DFT results

Formula, Space group, Theory, Volume [Å³ per atom], measured
monoclinic BaIrO3, #12, DFT (r2SCAN), 14.0, BaIrO3 (Pm-3m): volume = 13.79 Å³/atom (diffraction)